DFT results

DFT-HSE06 gives Br2ClIK4 (#82) (+1.5% biaxial strain parallel to (001)) a calculated minimum direct band gap of 4.982 eV.
DFT (LDA) gives cadmium(II) telluride (under uniaxial strain of +1% in the [001] direction) a mean atomic volume of 33.3 Å3/atom. Measurements on unstrained CdTe (F-43m) find a volume of 34.01 Å³/atom (diffraction).
DFT-PBEsol gives CaGeIn (#194) a crystallographic density Dx of 5.433 g cm⁻³, an average nearest-neighbor distance ⟨dNN⟩ of 2.977 angstrom, a unit-cell edge length a of 4.890 angstrom, a lattice constant c of 6.717 angstrom and a mean bond length between the In site and its 3 nearest neighbours of 2.823 angstrom.
DFT-r2SCAN gives Al4As3GaN2 (#119) (remark: without LO-TO splitting) a highest phonon wavenumber at q = 0 (without LO–TO splitting) of 567 cm-1.
DFT-r2SCAN gives Cl2I4Rb2Zr (#12) (+1% biaxial strain parallel to (001)) (remark: without LO-TO splitting) a highest phonon wavenumber at q = 0 (without LO–TO splitting) of 308 cm-1.
DFT-r2SCAN predicts that AlAsGa2In2P4 (#8) has a relative permittivity εr (electronic contribution, averaged over directions) of 9.480 and a n_avg (long-wavelength limit, mean over directions) of 3.079.
BEEF-vdW predicts that SiTe4Tl2Zn (#121) has an elastic stiffness c33 of 54.72 GPa, an elastic stiffness c44 of 10.73 GPa, a Poisson's ratio νH in the Hill approximation of 0.281, a vL (polycrystal) of 2.370 km s⁻¹, a S-wave velocity of the polycrystalline material of 1.307 km s⁻¹ and a ΘD (elastic) of 135.1 K.
DFT-HSE06 predicts that CdSTe2Zn2 (#119) (under uniaxial strain of +1.5% in the [001] direction) has a mean atomic volume of 27.7 Å3/atom.
HSEsol+SOC predicts that Cu2MgPd3 (#164) has a N(E) within ~0.2 eV of EF of 0.273 states/eV per atom.
r2SCAN+D3(BJ) predicts that O8PtSSe (#8) (+0.8% biaxial strain parallel to (010)) has a unit-cell edge length a of 9.842 angstrom, a b of 6.623 angstrom, a lattice constant c of 4.690 angstrom, a crystallographic density Dx of 4.804 g cm⁻³, an average nearest-neighbor distance ⟨dNN⟩ of 1.607 angstrom and a d_min(O–first shell) of 1.417 angstrom.
PET-MAD-S 1.6 (machine-learned potential) gives F6K3NaRb2 (#5) (remark: doubtful: the cell and its end members may not have kept one structure) a mixing energy relative to RbNa2F3 and RbK2F3 in the Immm structure of 15.86 meV per atom.
DFT-HSE06 predicts that Cs2GaO4Sc (#10) has an average electron effective mass of 0.43 m0.
TASK gives aurous sulfide (#224) (under uniaxial strain of +0.8% in the [111] direction) a calculated minimum direct band gap of 3.103 eV.
r2SCAN+rVV10 gives CrCo2In (Fm-3m) (on the lattice of TiCo2In) a net magnetic moment μ of 1.06 μ_B/atom. Measurements on unstrained CrCo2In (Heusler, Fm-3m) find a saturation moment per atom of 0.275 μB.
EAM (force field) gives Al5CoPt (#8) a lowest ω_opt(Γ) (< 0 if imaginary) of 89.63 cm-1.
DFT-HSE06 gives AuCuRb2Se2 (#12) a lowest ω_opt(Γ) (< 0 if imaginary) of 24.19 cm-1.
PET-OMat-S (machine-learned potential) gives As4HgIn4Se (#160) a mean atomic volume of 29.9 Å3/atom.
r2SCAN+D3(BJ)-ATM gives Br2S2Zr (#12) a mean atomic volume of 26.7 Å3/atom.
WC gives LaRbSeTe (#160) a calculated energy band gap of 1.75 eV.
DFT-r2SCAN predicts that SrCaGe2TeS3 (Pm) has an average electron effective mass of 0.62 m0.
PET-OMat-S (machine-learned potential) predicts that Ag2AsS3 (#44) (-3% biaxial strain parallel to (100)) has a mean atomic volume of 22.3 Å3/atom.
DFT-r2SCAN predicts that TaNb3AsSb3 (Pmm2) has a lowest ω_opt(Γ) (< 0 if imaginary) of 54.89 cm-1.
DFT-HSE06 gives Ag2CuHf8Ni (#139) a mean atomic volume of 19.6 Å3/atom.
DFT-HSE06 predicts that AlInP2 (#156) (under uniaxial strain of -1.5% in the [0001] direction) has a calculated energy band gap of 2.28 eV. When Al0.5In0.5P (alloy, F-43m) is measured, the smallest direct gap is 2.61 eV (film, 6e+17 carriers per cm³, p-type cladding layer in laser structure, photoreflectance).
HSE06+D3(BJ) gives diphosphorus trisulfide (#14) a calculated minimum direct band gap of 3.245 eV.
HISS gives AgAuIn3Sn (#25) a mean atomic volume of 24.3 Å3/atom.
HSE06+D3(BJ) gives HfNb2Se8Ti (#12) a formation energy from the elements of -1.13 eV atom⁻¹.
DFT-r2SCAN predicts that trizinc divanadate (#2) has a mean atomic volume of 12.3 Å3/atom.
DFT-HSE06 predicts that LiNaO4Te (#82) has a calculated energy band gap of 4.82 eV.
DFT-r2SCAN predicts that As2SSc3 (#164) (+1.2% biaxial strain parallel to (0001)) has a lowest ω_opt(Γ) (< 0 if imaginary) of 115.8 cm-1.
r2SCAN+rVV10 gives S2Se4WZr2 (#156) a formation energy from the elements of -1.18 eV atom⁻¹.
SG4 predicts that ruthenium monoboride (#187) (remark: without LO-TO splitting) has a highest phonon wavenumber at q = 0 (without LO–TO splitting) of 571 cm-1.